Computed values

CoMn (R-3m), (10-10) surface, 4.9 Å film
functional: PBEsol
remark: doubtful
work function Φ: 4.73 eV

PtPd2 (I4/mmm), (001) surface, 17.8 Å film
functional: PBEsol
work function Φ: 5.16 eV

S-MgCuAl2, (010) surface, 13.8 Å film
functional: PBEsol
work function Φ: 3.73 eV

GeSb2Se4, neutral germanium antisite on the antimony site (GeSb) (site 2 of 2) in a sheet, 28-atom cell
functional: vdW-DF2
remark: doubtful
work function Φ: 5.42 eV

MnNiCl2I2 (Cm), sheet, 1 layer
functional: LDA
remark: doubtful
work function Φ: 5.71 eV

ScPd5I2 (I4/mmm), two-dimensional crystal, 2 layers
functional: LDA
work function Φ: 4.56 eV

ThSi2-type barium digermanide (I4_1/amd), (110) surface, 8.4 Å film
functional: PBE
work function Φ: 2.79 eV

Co (Fm-3m), (111) surface, 10.2 Å film
functional: revPBE
work function Φ: 4.89 eV
measured: Co (fcc, Fm-3m): work function 5 eV

Ge4P2BrCl, carbon substituting for phosphorus (CP) (site 1 of 2) in a sheet, 25% C
functional: PBEsol
remark: doubtful
work function Φ: 5.22 eV

Au (gold), (110) surface, 13.3 Å film
functional: PBE
work function Φ: 4.95 eV
measured: work function 5.16 eV ((110) face)

RuNiGe2 (P21/m), (001) surface, 12.6 Å film
functional: PBE
work function Φ: 4.51 eV

TaW2 (Fmmm), (001) surface, 13.5 Å film
functional: PBE
work function Φ: 4.44 eV